DFT results

Formula; Space group; Functional; Shear modulus of elasticity [GPa]; Young's modulus (Y) [GPa]; ν; Density [g/cm^3]; Incompressibility K [GPa]; A^U; expt.
trigonal Sc3ZnGa2; P-3m1, trigonal; r²SCAN; 46.7; 118; 0.27; 5.08; 84.8; 2.9; -
tetragonal ZrMnPd6; P4/mmm, tetragonal; r²SCAN; 63.7; 170; 0.33; 10.5; 169; 1.3; -
Sc8Se3S4; C2/m; r²SCAN; 46.7; 119; 0.27; 4.07; 87.6; 1.2; -
NbMo2Cr; F-43m; r²SCAN; 90.9; 239; 0.32; 9.17; 218; 0.71; -
filled skutterudite CeRu4Sb12; -; r²SCAN; 59.1; 149; 0.26; 8.21; 103; 0.31; bulk modulus = 96.6 GPa (filled skutterudite, single crystal, 4.2 K, ultrasonic phase comparison)
monoclinic AgCrP2Se6; C2, monoclinic; r2SCAN+rVV10; 16.6; 42.3; 0.28; 4.96; 25.7; 3.2; -
Zr5Ir3; P63/mcm; r²SCAN; 50.7; 138; 0.36; 11.1; 166; 0.08; -
monoclinic MgAgAu2Zn; P21/m, monoclinic; r²SCAN; 21.5; 60.3; 0.40; 11.7; 103; 19; -